Simulation summary

In2AsSb [P3m1], neutral Sb-on-In antisite (next to 1 As and 3 Sb), 36-atom cell | HSEsol | largest spin moment on one atom 0.002 μB
FePb2TaO6 [Fm-3m] | DFT (r2SCAN) | largest spin moment on one atom 4.152 μB; vs expt.: FePb2TaO6 (alloy, R3m): ordered moment 3.08 μB (for Fe, 10 K, neutron powder diffraction)
GeSi3 [P-4m2], neutral Ge vacancy, 64-atom cell | hybrid DFT (HSE06) | largest spin moment on one atom 0.000 μB
cubic CrF6K2 | PBE+U | largest spin moment on one atom 2.054 μB
C2CoN2S2 [C2/m, no. 12], 2D slab, N = 3 layers | rVV10 | largest spin moment on one atom 0.756 μB
C [Fmmm, no. 69], neutral V_C, supercell size: 24 atoms | r²SCAN+rVV10 | largest spin moment on one atom 0.535 μB
tetragonal FeTe [P4/nmm] | hybrid DFT (HSE06) | largest spin moment on one atom 2.985 μB; vs expt.: ordered moment 2.3 μB (for Fe, approximate)
NaLiMn2S4 [Pmm2] | DFT (PBEsol) (remark: not the ground state) | largest spin moment on one atom 3.391 μB
O8Ti3V [Cm, no. 8] | DFT (r2SCAN) | largest spin moment on one atom 0.733 μB
BiSbTe3, Si_Sb in a sheet, 14.3% Si-doped, at an in-plane biaxial strain of +0.8% | DFT (PBE) | largest spin moment on one atom 0.176 μB
Cl4CuZn [P-4m2, no. 115], neutral Zn_Cu, supercell size: 24 atoms | PBE+D3(BJ) | largest spin moment on one atom 0.499 μB
LiNbO3-type FeGaO3 | PBE+U (remark: not the ground state) | largest spin moment on one atom 4.219 μB; vs expt.: FeGaO3 (Pna21): ordered moment 3.9 μB (for Fe, Fe1 site)